Calculated properties

[PBEsol] Sn2HfGeN4 in Cm, #8 (remark: without LO-TO splitting): highest phonon wavenumber at q = 0 (without LO–TO splitting) = 777 1/cm
[PET-OMAD-S (machine-learned potential)] TaNb2N3 in R32, #155 (remark: without LO-TO splitting): highest phonon wavenumber at q = 0 (without LO–TO splitting) = 546 1/cm
[r2SCAN+rVV10] Ga2SnPbSe2 in R3m, #160 (remark: doubtful: the cells may differ in a second way, such as a distortion that only some of them made, so their differences needn't come from the stated change; without LO-TO splitting): highest phonon wavenumber at q = 0 (without LO–TO splitting) = 269 1/cm
[HSEsol] ZrMoZn4 in F-43m, #216, (111) biaxial strain, ε = +1% (remark: without LO-TO splitting): highest phonon wavenumber at q = 0 (without LO–TO splitting) = 324 1/cm
[r2SCAN] In7Sn2 in P-31m, #162 (remark: without LO-TO splitting): highest phonon wavenumber at q = 0 (without LO–TO splitting) = 102 1/cm
[PET-OMat-S (machine-learned potential)] CaZr2Ni2 in I4/mmm, #139 (remark: without LO-TO splitting): highest phonon wavenumber at q = 0 (without LO–TO splitting) = 245 1/cm
[PBEsol] HfTiCSi in Pmn2_1, #31 (remark: without LO-TO splitting): highest phonon wavenumber at q = 0 (without LO–TO splitting) = 585 1/cm
[r2SCAN] calcium oxide (CaO) in P6_3/mmc, #194 (remark: without LO-TO splitting): highest phonon wavenumber at q = 0 (without LO–TO splitting) = 535 1/cm; vs experiment: CaO (Fm-3m): highest zone-centre phonon = 295 cm⁻¹ (infrared dielectric response)
[r2SCAN] Rb2HfBrI5 in I4mm, #107 (remark: without LO-TO splitting): highest phonon wavenumber at q = 0 (without LO–TO splitting) = 194 1/cm
[MACE-MPA-0 (machine-learned potential)] Zr3SiSe in Cmcm, #63 (remark: without LO-TO splitting): highest phonon wavenumber at q = 0 (without LO–TO splitting) = 327 1/cm
[r2SCAN] SrCa2Ga4 in Immm, #71 (remark: doubtful: the k-mesh, or the interpolation on it, may be too coarse; without LO-TO splitting): highest phonon wavenumber at q = 0 (without LO–TO splitting) = 209 1/cm
[PBEsol] SnSi11 in Pmm2 (remark: without LO-TO splitting): highest phonon wavenumber at q = 0 (without LO–TO splitting) = 497 1/cm